Simulation summary

At the revTPSS level, B2 IrAl (Pm-3m) (at 6 GPa) shows an average volume per atom of 13.1 Å3/atom.

At the GGA-PBEsol level, Cs₄LiFeBr₈ (P4/mmm) (biaxially strained by +3% in the (001) plane) shows an average volume per atom of 44.1 Å3/atom.

At the GGA-PBE level, CrTi₆C₄Al (P-6m2) shows an average volume per atom of 12.5 Å3/atom.

According to DFT-LDA, LiAuTaCl₆ (R3) has an average volume per atom of 20.8 Å3/atom.

According to r²SCAN, rock-salt calcium monotelluride (Fm-3m) has an average volume per atom of 32.6 Å3/atom. Experimentally, it has a volume of 31.93 Å³/atom (diffraction).

According to MACE-MPA-0 (machine-learned potential), Cd₂ZrTiO₄S₂ (I4mm) has an average volume per atom of 16.6 Å3/atom.

At the MACE-MPA-0 (machine-learned potential) level, BaTiS3 (R3m) shows an average volume per atom of 22.9 Å3/atom. Experiment gives BaTiS3 (P63/mmc) a volume of 22.92 Å³/atom (diffraction).

At the vdW-DF-cx level, TaCrN2 (Imm2) shows an average volume per atom of 9.4 Å3/atom.